| Crystal | Symmetry | Case | Theory | Remark | Computed band gap [eV] | measured |
|---|---|---|---|---|---|---|
| Sn$_{2}$CaS$_{3}$ | P-3m1, No. 164 | - | DFT-HSE06 | - | 0.9 | - |
| Nb$_{12}$Ga$_{3}$EuO$_{35}$F | P1, No. 1 | - | DFT-HSE06 | - | 0.7 | - |
| Zn$_{3}$Cd$_{12}$LaNTe$_{15}$ | R3m, No. 160 | - | HSEsol | - | 1.7 | - |
| K$_{3}$SbO | P-1, No. 2 | - | DFT-HSE06 | - | 1.5 | - |
| NaSiB$_{3}$ | R-3m, No. 166 | - | DFT-HSE06 | - | 3.4 | - |
| ScTbCaO$_{4}$ | Pnma, No. 62 | - | DFT-r2SCAN | 4f levels left out | 4.0 | - |
| HgC8F15 | P-1 | - | DFT-HSE06 | - | 5.3 | - |
| KSc12Mg12B42 | P-62m | - | r2SCAN+rVV10 | - | 0.0 | - |
| DyIn3O6 | I212121 | - | an optimally tuned hybrid | 4f levels left out | 3.7 | - |
| Nb$_{32}$CrBa$_{3}$O$_{56}$ | Pm, No. 6 | - | DFT-HSE06 | - | 0.8 | - |
| Al$_{2}$SrC$_{2}$ | Amm2, No. 38 | - | DFT-HSE06 | - | 2.0 | - |
| PtBiSb | P213 | - | DFT-HSE06 | - | 0.0 | - |
| Be$_{2}$SiO$_{4}$ | I-42d, No. 122 | - | DD-r2SCANH | - | 10.2 | Be2SiO4 (R-3): band gap = 8.5 eV (single crystal, 300 K, estimate from VUV reflection and luminescence excitation spectra) |
| Hf2GeSeS4 | R-3m | - | DFT-HSE06 | - | 0.0 | - |
| WFeGe | F-43m | - | DFT-HSE06 | - | 0.8 | - |
| Sr12BiTa7O32 | P1 | - | G0W0 with spin-orbit coupling | - | 4.3 | - |
| perovskite SrGeO$_{3}$ | - | - | G0W0 with spin-orbit coupling | - | 2.6 | band gap = 2.7 eV (cubic perovskite) |
| Bi$_{2}$Si$_{2}$O$_{7}$ | Aea2, No. 41 | - | DD-RSH-CAM with spin-orbit coupling | - | 5.4 | - |
| ReW$_{7}$CuSr$_{23}$O$_{48}$ | P1, No. 1 | - | r2SCANh | - | 1.8 | - |
| ReSbSiO8 | C2221 | - | DFT-HSE06 | - | 4.0 | - |
| Mg$_{3}$Y$_{6}$O$_{2}$N$_{2}$Se$_{6}$F$_{2}$ | P-1, No. 2 | - | DFT-HSE06 | - | 3.5 | - |
| α-MoNa$_{2}$O$_{4}$ | - | - | r2SCANh | - | 5.8 | optical gap = 4.57 eV (absorption edge from [F(R)hv]^2 plot, UV-Vis diffuse reflectance) |
| TlAg$_{2}$Zn$_{2}$As$_{3}$O$_{12}$ | I4$_{1}$/acd, No. 142 | - | DFT-HSE06 | - | 1.3 | - |
| Pr$_{22}$Ca$_{3}$C$_{8}$Br$_{40}$ | P-1, No. 2 | - | DFT-HSE06 | 4f levels left out | 2.4 | - |
| Cs2CaCdCl6 | Fm-3m | - | DD-RSH-CAM with spin-orbit coupling | - | 7.7 | - |
| PdAgF$_{4}$ | C2/m, No. 12 | - | DFT-HSE06 | - | 1.5 | - |
| AlNiTi | Imma, No. 74 | - | DFT-r2SCAN | - | 0.0 | - |
| BeCuAgSiTe$_{4}$ | I-4, No. 82 | - | HSE06+D3 | - | 1.5 | - |
| Pt$_{8}$Ce | P-31m, No. 162 | - | DFT-r2SCAN | - | 0.0 | - |
| ordered Mg$_{0.5}$Zn$_{0.5}$S | Pna2$_{1}$, No. 33 | start: r²SCAN | GW (G₀W₀@r2SCAN) | - | 4.7 | - |
| Al$_{3}$SbTe$_{3}$ | P2$_{1}$, No. 4 | - | DFT-HSE06 | - | 1.8 | - |
| Ca$_{10}$As$_{2}$S$_{7}$ | P2$_{1}$/c, No. 14 | - | DFT-HSE06 | - | 1.9 | - |